Simulation summary

With HSE06, we obtain for the (010) surface of GaAl2As2Sb [Cm] (8.4 Å film) a calculated direct gap E_g,dir of 1.920 eV.

With PET-MAD-S 1.6+D3(BJ) (machine-learned potential), we obtain for cobalt diphosphide (CoP₂) [P2₁/c] an average volume per atom of 12.8 Å³ per atom.

Calculations on the (001) surface of TiGeO4 [P-421m] (11.8 Å film) with r2SCAN yield a CBM depth below vacuum of 4.11 eV.

With vdW-DF, we obtain for zinc-blende magnesium selenide(110) surface (6.3 Å film) a valence band maximum below the vacuum level of 5.68 eV.

Calculations on wurtzite zinc monosulfide [P6₃mc] with PBE yield a lattice parameter a of 3.843 Å and a length of lattice vector c of 6.302 Å. Measurements on it find a = 3.81, c = 6.26 Å (α, 300 K).

With rev-vdW-DF2, we obtain for MoSSe [P-6m2] (under -0.75% of biaxial strain in the (0001) plane) a lattice parameter a of 3.185 Å and a length of lattice vector c of 12.78 Å.

Calculations on sidorenkite (Na₃MnCPO₇) with PBEsol yield an average volume per atom of 12.0 Å³ per atom. In experiments on Na3MnCPO7 (P21/m), the volume is 12.04 Å³/atom (diffraction).

With WC, we obtain for ZnInAlO₄(11-20) surface [R3m] (4.9 Å film) a CBM depth below vacuum of 4.42 eV.

With r2SCAN, we obtain for MoRe3S4Te4 [R3m] a D(E) averaged from about 0.4 eV below to about 0.4 eV above E_F of 0.251 states/eV per atom.

With HSE06, we obtain for the (100) surface plane of tantalum diarsenide (TaAs₂) [C2/m] (12.3 Å film) a calculated energy band gap of 0.00 eV.

With BLYP, we obtain for TaS [P-6m2] a D(E) averaged from about 0.2 eV below to about 0.2 eV above E_F of 0.604 states/eV per atom and an average electron speed at the Fermi level of 6.296 10⁵ m/s.

With vdW-DF-cx, we obtain for a neutral V_{C} center in SnCSi₆ [R3m] (32-atom cell) a D(E) averaged from about 0.4 eV below to about 0.4 eV above E_F of 0.217 states/eV per atom.

With PBEsol, we obtain for GaAl2P2As [Imm2] a lattice parameter a of 3.914 Å, a lattice parameter b of 11.73 Å, a length of lattice vector c of 5.523 Å, a ρ of 3.413 g/cm^3, a mean nearest-neighbour distance of 2.377 Å and a shortest interatomic contact of 2.364 Å.

Calculations on Co₁₀AgPd₃ [Pm] with LDA yield a magnetization M of 1.26 μ_B/atom.

With LDA, we obtain for Ta₂NbC₃(001) surface [I4/mmm] (20.2 Å film) a work function of 4.14 eV.

Calculations on TiVSi2 [Immm] with RPBE yield a D(E) averaged from about 0.2 eV below to about 0.2 eV above E_F of 0.619 states/eV per atom and an average electron speed at the Fermi level of 4.170 10⁵ m/s.

With PBE, we obtain for In₂GaSb₃(11-20) surface [P3m1] (6.8 Å film) a CBM depth below vacuum of 4.31 eV.

Calculations on ordered GaP₀.₈Sb₀.₂(100) surface [Imm2] (4.0 Å film) with PBEsol yield a calculated energy band gap of 1.77 eV.

Calculations on a neutral Mnᵢ center in Na₂Mn₂CS [P4mm] (24-atom cell) with PBE (remark: doubtful) yield a D(E) averaged from about 0.4 eV below to about 0.4 eV above E_F of 0.516 states/eV per atom, a spin polarization around the Fermi energy of -21.00 %, a M_tot per cell of 7.911 Bohr magnetons and a maximum atom-resolved spin moment of 2.443 Bohr magnetons.

Calculations on a sheet of Sn2GeSe6 [C2/m] (2 layers) with PBE+D3(BJ) (remark: doubtful: the gap is so narrow that the bands may be inverted) yield a hole effective mass (harmonic mean over directions) of 0.326 m0.

Calculations on a neutral N interstitial in TaVC2 [P4/mmm] (32-atom cell) with r2SCAN yield a greatest distance moved by any host atom of 0.375 Å.

Calculations on a neutral Si_{Ti} center in titanium monosilicide (TiSi) [Cmmm] (32-atom cell) with PBEsol yield a D(E) averaged from about 0.4 eV below to about 0.4 eV above E_F of 0.605 states/eV per atom.

Calculations on a thin film exposing the (11-20) face of elemental bismuth (Bi) (about 12 Å thick, with In for the outermost Bi) with HSE06 (remark: doubtful: this k-mesh is coarse for a metal) yield a work function of 3.85 eV.

Calculations on MoCrSi₂ [P2₁] with PBEsol yield an average volume per atom of 13.1 Å³ per atom.

Calculations on ordered InP₀.₅As₀.₅(11-20) surface [R3m] (4.2 Å film) with MACE-MPA-0 (machine-learned potential) yield a γ_surf of 0.43 J m-2.

With HSEsol, we obtain for Sc₂GeHfO₇(010) surface [Cm] (8.8 Å film) a calculated energy band gap of 5.57 eV.

Calculations on a C_{N} center (next to 3 Ti and 3 W) in Ti₂TaWN₄ [P3m1] (1 in 16) with revPBE+U yield a D(E) averaged from about 0.4 eV below to about 0.4 eV above E_F of 0.418 states/eV per atom.

Calculations on BiSbSe₂I₂ [Pmn2₁] with PBE+D3 yield a calculated max. energy gap near E_F of 1.360 eV and a calculated E_LUMO − E_HOMO of 1.360 eV.

With rSCAN, we obtain for a neutral Pt_{Cu} center (next to 8 Al and 2 Ru) in RuPtCu₂Al₈ [C222] (36-atom cell, from the pure elements) (remark: doubtful: it includes the strain energy of another functional's geometry) a formation energy E_f of -1.27 eV.

With PBE, we obtain for FePt₂Ni [C2/m] an average volume per atom of 13.7 Å³ per atom.

With rev-vdW-DF2, we obtain for wurtzite-derived Zn₃WN₄ a hole effective mass (harmonic mean over directions) of 1.408 m0.

With PBEsol, we obtain for GaAlPSb(11-20) surface [R3m] (4.1 Å film) a calculated energy band gap of 1.61 eV.